First-principles data

DFT (PBEsol) gives NbVFe [Imma] (on the lattice of NbMnFe) (remark: without LO-TO splitting) an ω_max(Γ) of 428 cm⁻¹.

HSE12s gives hexagonal Al3Pd2La [P6/mmm, no. 191] a mean atomic volume of 18.6 Å³ per atom. As measured, it has a volume of 18.51 Å³/atom (diffraction).

M05 gives Mg2GaPN4 [Pmn21] (+0.8% biaxial strain in the (001) plane) a calculated direct band gap of 5.148 eV.

r2SCAN+SOC predicts that hexagonal TiWC2 [P-6, no. 174] has an E_form of -0.04 eV atom⁻¹.

r2SCAN meta-GGA predicts that AgHI2 [I4/mcm] has an electron effective mass of 0.19 mₑ.

r2SCAN meta-GGA predicts that CsRb2NbSe3Te [Cm] (+3% uniaxial strain along [010]) has a mean atomic volume of 40.4 Å³ per atom.

HSE06 hybrid DFT gives trigonal B3AlAsSb3 [P3m1, no. 156] a lowest optical phonon frequency at Γ (imaginary shown as negative) of 47.16 cm⁻¹.

HSE06 hybrid DFT predicts that chalcopyrite ZnGeAs2 (-1% [100] uniaxial strain) has a mean atomic volume of 22.7 Å³ per atom. In experiments on unstrained ZnGeAs2 (I-42d), the volume is 22.40 Å³/atom (diffraction).

DFT (PBEsol) predicts that tetragonal Cu4Au5 [I4/mmm, no. 139] has a density of states within about 0.2 eV of the Fermi energy of 0.276 states/eV per atom.

HSE06 hybrid DFT predicts that tetragonal SnGa2Te [I-42d, no. 122] has a calculated band gap of 0.56 eV.

DFT (PBEsol) gives rhombohedral ZnCN2 [R-3m, no. 166] a static dielectric constant ε_0 of 16.4.

MS0 predicts that orthorhombic Sc2SSe2 [Immm, no. 71] has a hole effective mass (harmonic mean over directions) of 0.360 mₑ.

revTPSS gives tetragonal GeSi3 [P-4m2, no. 115] (at p = 6 GPa) a mean atomic volume of 19.2 Å³ per atom.

DFT (PBEsol) gives Al4P2AsSb [Pmm2] (remark: doubtful) a direction-averaged optical dielectric constant of 9.777, a directionally averaged lattice thermal conductivity κ_L at 300 K of 28.44 W m⁻¹ K⁻¹, an isotopically pure lattice thermal conductivity κ_pure at 300 K, averaged over x, y and z of 28.88 W m⁻¹ K⁻¹ and a zero-frequency electronic refractive index (directional average) of 3.127.

PET-OMAD-S (machine-learned potential) gives monoclinic AlCa2GeP [P21/m, no. 11] a lowest optical phonon frequency at Γ (imaginary shown as negative) of 75.70 cm⁻¹, a directionally averaged lattice thermal conductivity κ_L at 300 K of 1.939 W m⁻¹ K⁻¹ and an isotopically pure lattice thermal conductivity κ_pure at 300 K, averaged over x, y and z of 1.953 W m⁻¹ K⁻¹.

HSE06 hybrid DFT predicts that rhombohedral Zn4CdSe5 [R3m, no. 160] ((0001)-plane biaxial strain: -2.25%) has a lattice constant a of 3.994 Å, a unit cell dimension c of 51.10 Å, a ρ_calc of 5.425 g/cm^3, a mean nearest-neighbour distance of 2.470 Å, a minimum first-shell distance around Cd of 2.583 Å and a longest center-to-vertex distance in the Cd coordination polyhedron of 2.635 Å.

PET-OMAD-S (machine-learned potential) predicts that CsRbTe [P42/mmc] has a lowest optical phonon frequency at Γ (imaginary shown as negative) of 40.33 cm⁻¹.

HSE06 hybrid DFT predicts that rhombohedral Zn3Cu2 [R-3m, no. 166] has a mean atomic volume of 13.3 Å³ per atom.

PET-MAD-S 1.6 (machine-learned potential) gives tetragonal InZnScLu [I4/mmm, no. 139] (+3% biaxial strain in (110), no Poisson relaxation) a ΔE vs. the undeformed cell of 16.44 meV/atom and a mean in-plane stress σ_∥ (positive = tensile) of 3.851 GPa.

r2SCAN meta-GGA predicts that orthorhombic PtFe2 [Cmmm, no. 65] (in the Fe2Co lattice) has a calculated band gap of 0.00 eV.

DFT (PBEsol) gives cubic AlRhTiMg [F-43m, no. 216] a bulk modulus B of 140 GPa.

DFT (PBEsol) gives tetragonal ZnPt2ScLa [I-4m2, no. 119] ((001)-plane biaxial strain: +1.5%) a mean atomic volume of 20.5 Å³ per atom.

optB88-vdW gives monoclinic Ga2Li2Se3Te [C2, no. 5] ((010)-plane biaxial strain: -2%) a calculated direct band gap of 1.956 eV.

r2SCAN meta-GGA gives tetragonal Sr2LiNTe [P4/mmm, no. 123] a lattice constant a of 5.282 Å, a unit cell dimension c of 4.280 Å, a ρ_calc of 4.502 g/cm^3 and a mean nearest-neighbour distance of 2.592 Å.